| crystal | symmetry | system | functional | remark | result | observed |
|---|---|---|---|---|---|---|
| Zr₈OsRu | P1̄ | under uniaxial strain of -1.6% in the [001] direction | r²SCAN | - | volume 21 Å³ per atom | - |
| scheelite-type lutetium orthovanadate | - | - | GGA-PBEsol | - | volume 11 Å³ per atom | LuVO4 (I41/amd): volume 12.80 Å³/atom (298 K, diffraction) |
| Sr₂AuO₂I | R3̄m | - | HSEsol | - | calculated band gap 3.4 eV | - |
| R-Nb2O5 | C2/m | - | HSE06+D3(BJ) | - | volume 14 Å³ per atom | volume 14.64 Å³/atom (diffraction) |
| MoAu3Ni | C2/c | - | PET-OMat-S (machine-learned potential) | - | volume 16 Å³ per atom | - |
| NaBiTi₂O₆ (sodium bismuth titanate) | C2/m | - | HSE06 | - | calculated band gap 4.1 eV | Na0.5Bi0.5TiO3 (alloy, R3c): optical gap 3.03 eV (ceramic, direct-gap Tauc extrapolation, UV-visible Tauc plot) |
| Mg4CdSnS6 | P2/m | - | SCAN | - | mean electron mass 0.33 electron masses | - |
| Tl₂PbBr₄ | C2/m | under uniaxial strain of -1.2% in the [100] direction | r²SCAN | - | mean electron mass 0.30 electron masses | - |
| FeCoPd₂ | P3m1 | - | GGA-PBEsol | - | volume 13 Å³ per atom | - |
| MnAl (manganese aluminum) | P4/mmm | under uniaxial strain of -2.25% in the [001] direction | LDA | - | net moment 1.0 μB per atom | - |
| HfAgSi₂ | P4/nmm | - | r²SCAN | - | elastic constant C33 169.8 GPa; elastic constant C44 81.29 GPa; Poisson's ratio (Hill average) 0.256; longitudinal speed of sound in a polycrystal 5.182 km/s; transverse speed of sound in a polycrystal 2.969 km/s; elastic Debye temperature 384.8 K | - |
| PtAg₃ | Pm3̄m | - | vdW-DF-cx | doubtful | density of states within about 0.2 eV of the Fermi level 0.279 states/eV per atom | - |